r2SCAN+rVV10 run on orthorhombic TcVS4 in Pbcm, No. 57 finished: computed band gap = 0.69 eV
r2SCAN+U run on MgMoO4 in P21/c finished: computed band gap = 4.19 eV [experimental value: MgMoO4 (C2/m): optical gap = 4.97 eV (the energy at which the edge's Urbach tails converge, from 100 to 500 K, by optical absorption, on a single crystal)]
G0W0 with spin-orbit coupling run on RuMo2Se4 in P-1 finished: computed band gap = 0.93 eV [experimental value: RuMo2Se4 (Chevrel phase, R-3): band gap = 1.3 eV]
HSE06 hybrid DFT run on trigonal Ba2RuC18H18Cl6 in P-3, No. 147 finished: computed band gap = 3.29 eV
r2SCAN+rVV10 run on rhombohedral WTeSe in R3m, No. 160 finished: computed band gap = 0.98 eV
PBE0 run on monoclinic BaCaSiO3CN2 in Cc, No. 9 finished: computed band gap = 5.58 eV
HSE06 hybrid DFT run on Cd3ZnS4 in I-42m finished: computed band gap = 2.32 eV
HSE06 hybrid DFT run on LiLuMg18Se16S4 in P4/mmm finished: computed band gap = 2.79 eV
HSE06 hybrid DFT run on trigonal Hf3TeSe5 in P31m, No. 157 finished: computed band gap = 0.93 eV
HSE06 hybrid DFT run on orthorhombic MgSeO4 in Cmcm, No. 63 finished: computed band gap = 5.18 eV
HSE06 hybrid DFT run on rhombohedral NbTiBaNaO6 in R3m, No. 160 finished: computed band gap = 3.83 eV
r2SCAN meta-GGA run on monoclinic Ca16Si14BAsN32 in P2, No. 3 finished: computed band gap = 4.16 eV
r2SCAN meta-GGA run on K2SnH6 in Fm-3m finished: computed band gap = 1.68 eV
r2SCAN meta-GGA run on tetragonal Al2Pt2Ca in I4/mmm, No. 139 finished: computed band gap = 0.00 eV
r2SCAN meta-GGA run on tetragonal Ga2Zn2BaN4 in P42/m, No. 84 finished: computed band gap = 1.32 eV
HSE06 hybrid DFT run on NbON in Pca21 finished: computed band gap = 2.35 eV [experimental value: NbON (P21/c): band gap = 2.1 eV (film)]